Calculated properties

## Pb3Se4 (Pbam, No. 55)
PET-MAD-S 1.6 (machine-learned potential) results
remark: without LO-TO splitting
top optical phonon: 169 cm⁻¹

## YTeI (P4/nmm)
PET-OMat-S+D3(BJ) (machine-learned potential) results
remark: without LO-TO splitting
top optical phonon: 170 cm⁻¹

## GaAl2N3 (I-4m2), at 3 GPa
r2SCAN meta-GGA results
remark: without LO-TO splitting
top optical phonon: 803 cm⁻¹

## IrPS (P213, No. 198)
SevenNet-0 (machine-learned potential) results
remark: without LO-TO splitting
top optical phonon: 359 cm⁻¹

## CrB3 (R-3m, No. 166)
HSE06 hybrid DFT results
remark: without LO-TO splitting
top optical phonon: 1027 cm⁻¹

## 2H-gallium(II) sulfide, [1-100], [0001] shear strain component = +3.6%
r2SCAN+D3(BJ) results
remark: without LO-TO splitting
top optical phonon: 367 cm⁻¹
experiment: unstrained GaS (layered hexagonal, P63/mmc): highest zone-centre phonon = 359 cm⁻¹ (Raman spectroscopy)

## PbHg2MgTe4 (I-4)
MACE-MPA-0 (machine-learned potential) results
remark: without LO-TO splitting
top optical phonon: 204 cm⁻¹

## AlB4N5 (I-4), at 2 GPa
r2SCAN meta-GGA results
remark: without LO-TO splitting
top optical phonon: 1055 cm⁻¹

## TiNiCuAl (P-6m2, No. 187)
SevenNet-l3i5 (machine-learned potential) results
remark: without LO-TO splitting
top optical phonon: 340 cm⁻¹

## AgGaCl3Br (P1, No. 1)
GGA-PBEsol results
remark: without LO-TO splitting
top optical phonon: 353 cm⁻¹

## OsAs4 (C2221, No. 20)
PET-OMat-S (machine-learned potential) results
remark: without LO-TO splitting
top optical phonon: 283 cm⁻¹

## brannerite-type copper metavanadate (C2/m, No. 12)
r2SCAN meta-GGA results
remark: doubtful: the cells may differ in a second way, such as a distortion that only some of them made, so their differences needn't come from the stated change; without LO-TO splitting
top optical phonon: 938 cm⁻¹

## WC-type molybdenum phosphide, (11-20) biaxial strain, ε = -1.5%
HSE03 results
remark: without LO-TO splitting
top optical phonon: 435 cm⁻¹
experiment: unstrained MoP (P-6m2): highest zone-centre phonon = 409 cm⁻¹ (single crystal, Raman at room temperature)

## Sr3Bi2O8 (R-3m, No. 166), using the Sr3V2O8 cell parameters
r2SCAN meta-GGA results
remark: without LO-TO splitting
top optical phonon: 838 cm⁻¹

## Sc2YAl2N5 (R3m, No. 160), (0001) biaxial strain, ε = +1.5%
HISS results
remark: without LO-TO splitting
top optical phonon: 749 cm⁻¹

## Ti3C2N (P-3m1, No. 164), +2.4% [1-100] uniaxial strain
GFN1-xTB (tight binding) results
remark: without LO-TO splitting
top optical phonon: 554 cm⁻¹

## YRh2GeAs (I4mm, No. 107)
HSE06 hybrid DFT results
remark: without LO-TO splitting
top optical phonon: 296 cm⁻¹

## V2W2CN3 (Pmm2)
PET-OMAD-S (machine-learned potential) results
remark: without LO-TO splitting
top optical phonon: 647 cm⁻¹

## Cu3Ga2Al (P4/mmm, No. 123)
MACE-MPA-0 (machine-learned potential) results
remark: without LO-TO splitting
top optical phonon: 288 cm⁻¹

## Ti2V3Ni (R-3m, No. 166)
r2SCAN meta-GGA results
remark: without LO-TO splitting
top optical phonon: 369 cm⁻¹

## Ta4Mo3 (P6/mmm, No. 191), using the Ta4Cr3 cell parameters
HSE06 hybrid DFT results
remark: without LO-TO splitting
top optical phonon: 423 cm⁻¹

## Heusler MnFe2Si
PET-OMat-S (machine-learned potential) results
remark: without LO-TO splitting
top optical phonon: 339 cm⁻¹

## AgCN (P6mm)
optB88-vdW results
remark: without LO-TO splitting
top optical phonon: 2198 cm⁻¹
experiment: AgCN (R3m): highest zone-centre phonon = 2164 cm⁻¹ (powder, infrared spectroscopy)

## rock-salt cadmium oxide, (001) biaxial strain, ε = +2.4%
r2SCAN meta-GGA results
remark: without LO-TO splitting
top optical phonon: 329 cm⁻¹
experiment: unstrained CdO (rocksalt, Fm-3m): highest zone-centre phonon = 262 cm⁻¹ (infrared measurements)